Computed values

* Mn₂FeCo (space group I4̄m2, #119): SevenNet-0 (machine-learned potential) Hill shear modulus 70.54 GPa, E_Hill 188.7 GPa, stiffness matrix element C11 224.9 GPa, stiffness matrix element C12 192.8 GPa, stiffness matrix element C13 169.2 GPa, stiffness matrix element C33 233.4 GPa
* CuFeSb (space group R3m, #160): SevenNet-l3i5 (machine-learned potential) Hill shear modulus 18.51 GPa, E_Hill 52.03 GPa, stiffness matrix element C11 143.5 GPa, stiffness matrix element C12 100.3 GPa, stiffness matrix element C13 56.64 GPa, stiffness matrix element C33 127.0 GPa
* Nb₃W₂Mo₂ (space group R3̄m, #166): PET-OMAD-S (machine-learned potential) Hill shear modulus 72.94 GPa, E_Hill 197.1 GPa, stiffness matrix element C11 313.8 GPa, stiffness matrix element C12 170.4 GPa, stiffness matrix element C13 179.6 GPa, stiffness matrix element C33 301.9 GPa
* Pd₃AuCu (space group C2/c, #15): EAM (force field) Hill shear modulus 42.86 GPa, E_Hill 118.7 GPa, Poisson's ratio (Voigt–Reuss–Hill average) 0.385, vL (polycrystal) 4.178 km/s, transverse wave speed cT in a polycrystalline solid 1.807 km/s, θD from elastic constants 248.2 K
* Cs2AlHF4 (space group P4/mmm): HSE06 Hill shear modulus 14.14 GPa, E_Hill 35.47 GPa, stiffness matrix element C11 46.85 GPa, stiffness matrix element C12 5.47 GPa, stiffness matrix element C13 15.87 GPa, stiffness matrix element C33 50.61 GPa
* CaAg₂Se₂ (space group P3̄m1, #164): PET-OMat-S (machine-learned potential) Hill shear modulus 20.41 GPa, E_Hill 54.07 GPa, stiffness matrix element C11 80.94 GPa, stiffness matrix element C12 40.39 GPa, stiffness matrix element C13 35.64 GPa, stiffness matrix element C33 77.45 GPa
* PbSnTeS (space group Pmmm, #47): SevenNet-0 (machine-learned potential) Hill shear modulus 15.93 GPa, E_Hill 42.28 GPa, Γ-point frequency of the computational cell's topmost phonon branch 92.18 cm^-1, Poisson's ratio (Voigt–Reuss–Hill average) 0.327, vL (polycrystal) 3.053 km/s, transverse wave speed cT in a polycrystalline solid 1.549 km/s
* In₄Bi₃SbS₈ (space group R3̄m, #166): MACE-MPA-0 (machine-learned potential) Hill shear modulus 19.28 GPa, E_Hill 52.88 GPa, stiffness matrix element C11 94.38 GPa, stiffness matrix element C12 53.17 GPa, stiffness matrix element C13 35.62 GPa, stiffness matrix element C33 197.4 GPa
* La₆SbBi₃As₂ (space group C2, #5): PET-OMAD-S (machine-learned potential) Hill shear modulus 15.76 GPa, E_Hill 42.90 GPa, Γ-point frequency of the computational cell's topmost phonon branch 137.2 cm^-1, alloy formation enthalpy from the C2/m parent compounds La₆SbBi₅ and La₆SbAs₅ 2.606 meV per atom, Poisson's ratio (Voigt–Reuss–Hill average) 0.361, vL (polycrystal) 3.171 km/s
* MnFeAl₄ (space group P4/mmm, #123): SevenNet-l3i5 (machine-learned potential) Hill shear modulus 54.11 GPa, E_Hill 144.2 GPa, stiffness matrix element C11 174.4 GPa, stiffness matrix element C12 147.2 GPa, stiffness matrix element C13 114.0 GPa, stiffness matrix element C33 195.0 GPa
* Ti₃Pd₇ (space group C2/m, #12): MEAM (force field) Hill shear modulus 46.77 GPa, E_Hill 128.9 GPa, Poisson's ratio (Voigt–Reuss–Hill average) 0.378, vL (polycrystal) 4.928 km/s, transverse wave speed cT in a polycrystalline solid 2.182 km/s, θD from elastic constants 297.1 K
* Ti₃AgTe₆ (space group R3̄, #148): PET-OMAD-S (machine-learned potential) Hill shear modulus 21.29 GPa, E_Hill 54.51 GPa, stiffness matrix element C11 82.75 GPa, stiffness matrix element C12 33.32 GPa, stiffness matrix element C13 30.98 GPa, stiffness matrix element C33 41.18 GPa
* LuBiO₄ (space group P2₁/c, #14): SevenNet-0 (machine-learned potential) Hill shear modulus 41.34 GPa, E_Hill 107.9 GPa, Poisson's ratio (Voigt–Reuss–Hill average) 0.305, vL (polycrystal) 4.059 km/s, transverse wave speed cT in a polycrystalline solid 2.151 km/s, θD from elastic constants 297.9 K
* Al₂Ga₄N₂P₃As (space group P1, #1): PET-OMat-S+D3(BJ) (machine-learned potential) Hill shear modulus 54.60 GPa, E_Hill 138.1 GPa, Γ-point frequency of the computational cell's topmost phonon branch 549.1 cm^-1, alloy formation enthalpy from the Cm parent compounds Ga₆N₂P₃As and Al₆N₂P₃As 23.88 meV per atom, Poisson's ratio (Voigt–Reuss–Hill average) 0.264, HV (empirical estimate) 8.244 GPa
* Li3ClI2 (space group Imm2): PET-OMat-S (machine-learned potential) Hill shear modulus 6.74 GPa, E_Hill 17.82 GPa, Poisson's ratio (Voigt–Reuss–Hill average) 0.323, vL (polycrystal) 2.934 km/s, transverse wave speed cT in a polycrystalline solid 1.502 km/s, θD from elastic constants 163.5 K
* Sc₄Ru₃Fe (space group I4/mmm, #139): MACE-MPA-0 (machine-learned potential) Hill shear modulus 51.63 GPa, E_Hill 136.8 GPa, stiffness matrix element C11 194.5 GPa, stiffness matrix element C12 117.9 GPa, stiffness matrix element C13 80.22 GPa, stiffness matrix element C33 229.5 GPa
* Sc₄Pd₂Al (space group R3̄m, #166): PET-OMat-S (machine-learned potential) Hill shear modulus 22.36 GPa, E_Hill 61.37 GPa, stiffness matrix element C11 108.3 GPa, stiffness matrix element C12 83.26 GPa, stiffness matrix element C13 56.76 GPa, stiffness matrix element C33 112.1 GPa
* Rb₂CaZn₂Se₄ (space group C2/m, #12): HSE06 Hill shear modulus 15.74 GPa, E_Hill 39.31 GPa, Poisson's ratio (Voigt–Reuss–Hill average) 0.249, vL (polycrystal) 3.331 km/s, transverse wave speed cT in a polycrystalline solid 1.926 km/s, θD from elastic constants 208.1 K
* NaLi₂Sc₆Nb₃N₁₂ (space group Fmm2, #42): GGA-PBEsol Hill shear modulus 115.1 GPa, E_Hill 280.0 GPa, Γ-point frequency of the computational cell's topmost phonon branch 754.3 cm^-1, alloy formation enthalpy from the Fmm2 parent compounds LiSc₂NbN₄ and NaSc₂NbN₄ -0.091 meV per atom, Poisson's ratio (Voigt–Reuss–Hill average) 0.217, vL (polycrystal) 8.144 km/s
* La2C2N4ClF (space group Pm): GGA-PBEsol Hill shear modulus 34.61 GPa, E_Hill 90.70 GPa, Γ-point frequency of the computational cell's topmost phonon branch 2095 cm^-1, Poisson's ratio (Voigt–Reuss–Hill average) 0.310, vL (polycrystal) 5.231 km/s, transverse wave speed cT in a polycrystalline solid 2.744 km/s
* CoPdNi₂ (space group I4̄m2, #119): PET-OMat-S (machine-learned potential) Hill shear modulus 80.46 GPa, E_Hill 208.8 GPa, stiffness matrix element C11 235.7 GPa, stiffness matrix element C12 143.2 GPa, stiffness matrix element C13 136.5 GPa, stiffness matrix element C33 244.8 GPa
* zinc-blende InP (space group F4̄3m, #216): MACE-MPA-0 (machine-learned potential) Hill shear modulus 28.54 GPa, E_Hill 75.22 GPa, stiffness matrix element C11 92.91 GPa, stiffness matrix element C12 56.73 GPa, stiffness matrix element C44 38.74 GPa, Poisson's ratio (Voigt–Reuss–Hill average) 0.318 [measured: shear modulus = 34.3 GPa (isotropic average of measured elastic constants), Young's modulus = 89 GPa, C11 = 102.2 GPa (single crystal, 298 K), C12 = 57.6 GPa (cubic ZnS structure), C44 = 45.6 GPa (298 K), Poisson's ratio = 0.292 (isotropic average of measured elastic constants)]
* PtGeSb (space group P2₁/c, #14): PET-OMat-S (machine-learned potential) Hill shear modulus 47.97 GPa, E_Hill 125.3 GPa, Poisson's ratio (Voigt–Reuss–Hill average) 0.306, vL (polycrystal) 4.097 km/s, transverse wave speed cT in a polycrystalline solid 2.167 km/s, θD from elastic constants 261.0 K
* RuPtNiAl₃ (space group P4mm, #99): PET-OMat-S (machine-learned potential) Hill shear modulus 85.53 GPa, E_Hill 221.2 GPa, stiffness matrix element C11 251.4 GPa, stiffness matrix element C12 151.2 GPa, stiffness matrix element C13 121.3 GPa, stiffness matrix element C33 316.1 GPa